Calculated properties

According to DFT-PBEsol, BaZrS3 (P3m1) has an electron effective mass of 0.76 m_e.
In the lab, SnKAs (P63mc) shows a band gap of 0.65 eV (powder, diffuse reflectance). According to GW (G0W0@PBE), SnKAs (P6_3mc) has a calculated band gap of 0.82 eV.
According to DFT (r2SCAN), rhombohedral AlLaO3 (R-3c) has an electron effective mass of 0.79 m_e.
According to DFT-PBEsol, PbSnCaCl6 (P312) has an electron effective mass of 0.61 m_e.